[MACE-MPA-0 (machine-learned potential)] SrBa2YTe4 (P2/m): volume = 38.0 Å³/atom
[MACE-MPA-0+D3(BJ) (machine-learned potential)] monoclinic Cd2BaK2Te4 (#12): volume = 37.9 Å³/atom
[r²SCAN] tetragonal Tl2Fe3Ti (#123) (remark: doubtful): volume = 16.7 Å³/atom
[r²SCAN] orthorhombic CoIrZr (#74), (010)-plane biaxial strain: -1%: volume = 14.9 Å³/atom
[r²SCAN] rhombohedral AlB4NP4 (#160), at 5 GPa: volume = 11.6 Å³/atom
[PET-MAD-S 1.6 (machine-learned potential)] tetragonal NaClF (#139), (110)-plane biaxial strain: -0.8%: volume = 16.9 Å³/atom
[r²SCAN] tetragonal Co4HfGe6 (#121), +0.5% [110] uniaxial strain: volume = 14.6 Å³/atom
[HSE] monoclinic Au3Ag5 (#10): volume = 17.6 Å³/atom
[GGA-PBEsol] tetragonal Pt2TbSi2 (#139): volume = 16.8 Å³/atom
[SevenNet-l3i5 (machine-learned potential)] trigonal Al4SrBaO8 (#162): volume = 14.0 Å³/atom
[revTPSS] Sn2La2O7 pyrochlore, -2% [001] uniaxial strain: volume = 14.0 Å³/atom
[HISS] L12 ScGa3 (Pm-3m): volume = 16.8 Å³/atom [experiment: volume 17.17 Å³/atom (diffraction)]
[PET-OMAD-S (machine-learned potential)] tetragonal CdPt2Sc (#123), at 20 GPa: volume = 15.3 Å³/atom
[MACE-MPA-0 (machine-learned potential)] orthorhombic Cu2BaO3 (#65): volume = 15.5 Å³/atom
[HSE06+D3] triclinic C8H6N2O2S4 (#2), at 1.5 GPa: volume = 11.5 Å³/atom [experiment: C8H6N2O2S4 (P-1) at ambient pressure: volume 12.81 Å³/atom (298 K, diffraction)]
[r²SCAN] Ca2BiTaO6 (Amm2): volume = 21.2 Å³/atom
[GGA-PBEsol] AuCu2Sn4 (C2/m): volume = 20.6 Å³/atom
[HSE06+D3] rhombohedral N (#167), at 0.5 GPa (remark: doubtful: the pseudopotential, basis or grid may have caused an error): volume = 19.1 Å³/atom
[PET-OMat-S (machine-learned potential)] Mn3Pt5 (P2/m): volume = 15.1 Å³/atom
[LDA] wurtzite LiBr: volume = 23.0 Å³/atom [experiment: LiBr (Fm-3m): volume 20.81 Å³/atom (diffraction)]
[HSE] rhombohedral Ga3In4P3As4 (#160), at 1.5 GPa: volume = 24.4 Å³/atom
[PET-MAD-S 1.6 (machine-learned potential)] 2H-NiSrO3, (11-20)-plane biaxial strain: +1.6%: volume = 12.2 Å³/atom
[HSE] orthorhombic CdAg2SiSe2Te2 (#42), (001)-plane biaxial strain: +1%: volume = 28.9 Å³/atom
[r²SCAN] MgZn3SeTe3 (Amm2): volume = 28.3 Å³/atom